Computed values

YSc4GaN6 (space group Cm); r2SCAN; average distance from the Ga site to its 6 nearest neighbors 2.281 Å
cubic GaB₃P₄ (space group #215), P4̄2m-ordered; PET-OMat-S (machine-learned potential); E − E(P4̄3m ordering) 0.000 meV/atom
trigonal Al₃AsSb₂ (space group #156), +3% [0001]/[11̄00] shear strain; GW (G0W0@LDA); calculated smallest direct gap 0.722 eV
ScInSi2O7 (space group C2), +1.5% shear strain between [010] and [001]; SevenNet-0 (machine-learned potential); strain energy per atom 0.681 meV/atom; shear component of the stress tensor 1.196 GPa
rhombohedral Rb₂O (space group #166); PBE (remark: doubtful: the gap is so narrow that the bands may be inverted); average electron effective mass 0.31 mₑ
rhombohedral GaAlO₃ (space group #155), +0.5% biaxial strain parallel to (0001); PBEsol; strain energy per atom 0.625 meV/atom; mean biaxial stress (tension positive) 2.516 GPa
CuAu-ordered Ga₀.₅Al₀.₅N, -1% biaxial strain parallel to (110); PBE; calculated smallest direct gap 2.692 eV
tetragonal MnFePd₆ (space group #123); PBEsol; a 5.426 Å; unit cell dimension c 3.837 Å; ρ_calc 11.01 g/cm^3; nearest-neighbor distance averaged over all atoms 2.700 Å; shortest bond length from Mn to its first coordination sphere 2.713 Å; distance from manganese to the furthest atom in its first coordination sphere 2.725 Å
monoclinic In₇GaTe₄Se₄ (space group #6), [100] axis strained uniaxially by -2%; PBE0@PBE; calculated smallest direct gap 1.426 eV
Ga3AlO6 (space group Cm), +2% uniaxial strain along [001]; LDA; mean atomic volume 10 A^3/atom
tetragonal Cu₂CN₂ (space group #139), -1.5% biaxial strain parallel to (100); MACE-MPA-0 (machine-learned potential); strain energy per atom -17.00 meV/atom; mean biaxial stress (tension positive) 0.041 GPa
MoN2 (space group P63/mmc); PBE; lowest optical-branch frequency at the BZ center (negative for an imaginary mode) 159.7 cm-1
2H-CuGaO₂ (space group #194); AM05 (remark: without LO-TO splitting); highest-frequency Γ mode without LO–TO splitting 741 cm-1 [lab value: CuGaO2 (rhombohedral delafossite, R-3m): highest zone-centre phonon 729 cm⁻¹ (Raman spectroscopy)]
trigonal Al₂GaNP₂ (space group #156), pressure: 1.5 GPa; r²SCAN0; calculated smallest direct gap 1.133 eV
orthorhombic ordered Zr₀.₃₇₅Hf₀.₆₂₅Si (space group #25), pressure: 2 GPa; LDA; calculated bandgap energy 0.0 eV
TaCoNiSi2 (space group I-4m2); r²SCAN+rVV10; mean atomic volume 12 A^3/atom
rhombohedral GeIn₂Te₄ (space group #166); PET-MAD-S 1.6 (machine-learned potential); mean atomic volume 30 A^3/atom
trigonal CoCuAl₃ (space group #156), -2% biaxial strain parallel to (112̄0); CHGNet 0.3.0 (machine-learned potential); strain energy per atom 5.061 meV/atom; mean biaxial stress (tension positive) -3.007 GPa
TaSi2 (space group I4/mmm); LDA; D(EF) 0.283 states/eV per atom; mean Fermi speed 7.650 10⁵ m/s
tetragonal Ba₂TaSnO₆ (space group #123), under biaxial strain of +3.6% in the (001) plane, other dimensions fixed; WC; D(E) averaged from about 0.2 eV below to about 0.2 eV above EF 0.095 states/eV per atom
tetragonal CaTiO₃ (space group #140), [110] axis strained uniaxially by -1%; PBE; strain energy per atom 1.053 meV/atom; uniaxial stress (tension positive) -2.757 GPa
rock-salt VN (space group #225); PET-OMat-S (machine-learned potential); longitudinal wave speed cL in a polycrystal 8.842 km/s; aggregate shear-wave velocity VS 4.909 km/s; θD^el 789.1 K [lab value: Debye temperature 527 K (NaCl type, 298 K, diffraction, X-ray Debye-Waller factors)]
orthorhombic Sn₁₁VO₂₄ (space group #25); r2SCAN (remark: doubtful: it includes the strain energy of another functional's geometry); enthalpy of formation -1.7 eV/atom
InSbSeTe2, sheet; LDA (remark: doubtful); ionisation energy 4.9 eV
In4Sb3I3 (space group P2/m), -0.75% biaxial strain in the (001) plane; r2SCAN (remark: doubtful: it includes the strain energy of another functional's geometry); strain energy per atom 3.886 meV/atom
orthorhombic Fe₂Ni₂O (space group #65); PBEsol; enthalpy of formation -0.2 eV/atom
AgSbTe2 (space group R-3m); PET-OMat-S (machine-learned potential); enthalpy of formation -0.1 eV/atom [lab value: AgSbTe2 (Fm-3m): formation enthalpy -44.5 kJ/mol (298 K, EMF)]
orthorhombic Si₂N₂O (space group #36); PBE; reciprocal of the direction-averaged inverse hole effective mass 2.375 mₑ
rhombohedral ordered PbS₀.₅Se₀.₅ (space group #160); AM05; average electron effective mass 0.51 mₑ
monoclinic ordered Ge₀.₂₅Si₀.₇₅O₂ (space group #5), +1.2% biaxial strain parallel to (001); rigid-ion Morse (force field); strain energy per atom 0.458 meV/atom; mean biaxial stress (tension positive) 0.389 GPa
GaPO4 (space group I-4), +3.6% uniaxial strain along [110]; r2SCAN; strain energy per atom 1.664 meV/atom; uniaxial stress (tension positive) 1.289 GPa
orthorhombic Ag₃In₄ (space group #38); PET-MAD-S 1.6 (machine-learned potential); mean atomic volume 22 A^3/atom